Calculated properties

Compound  Space group  Case  Theory  Remark  Result  lab value
rhombohedral KNbO₃  R3m  -  WC  doubtful  hole effective mass (harmonic mean over directions) 1.680 m₀  -
zinc-blende AlAs  F-43m  -  r2SCAN+D3(BJ)  without LO-TO splitting  maximum zone-center phonon frequency (no LO-TO splitting) 363 cm^-1  highest zone-centre phonon 363 cm⁻¹ (zinc blende, Raman)
NaNCO  R3m  -  PET-MAD-S 1.6 (machine-learned potential)  -  mean atomic volume 14 A^3/atom  volume 13.93 Å³/atom (diffraction)
cubic RhAl₃  Pm-3m  -  PET-OMAD-S (machine-learned potential)  -  bulk modulus B_0 136 GPa  -
tetragonal W₃Ti₂  I4/mmm  -  GGA-PBEsol  -  mass per unit volume 13.60 g cm⁻³; avg. NN distance r_NN 2.701 angstrom; lattice parameter along the a axis 3.149 angstrom; lattice parameter c 15.94 angstrom; mean distance d_avg of the 8 nearest atoms from the Ti site 2.772 angstrom  -
half-Heusler HfPtGe  F-43m  -  DFT-LDA  -  CBM effective mass 1.02 m₀  -
cubic B₄PN₃  P-43m  -  GGA-PBEsol  -  E_f -0.7 eV atom⁻¹  -
tetragonal B₂NAs  P-4m2  -  r2SCAN+rVV10  -  E_f 0.0 eV atom⁻¹  -
tetragonal NaAlSi  P4/nmm  under an applied pressure of 2 GPa  GGA-PBEsol  -  C33 84.08 GPa; C44 25.33 GPa; ν_VRH 0.308; polycrystalline longitudinal elastic wave velocity v_l 6.119 km/s; transverse wave speed c_T in a polycrystalline solid 3.222 km/s; Debye temperature derived from elastic moduli 397.8 K  NaAlSi (tetragonal anti-PbFCl type, P4/nmm) at ambient pressure: Debye temperature 385 K (calorimetric, low-temperature heat capacity)
rhombohedral V₃S₂  R32  -  PET-OMat-S (machine-learned potential)  without LO-TO splitting  maximum zone-center phonon frequency (no LO-TO splitting) 412 cm^-1  -
K2Te  Fm-3m  +2% uniaxial strain along [001]  SCAN  -  calculated E_g (direct) 2.545 eV  -
fluorite-type ScH2  Fm-3m  -  PET-OMAD-S (machine-learned potential)  -  mean atomic volume 9 A^3/atom  volume 9.12 Å³/atom (diffraction)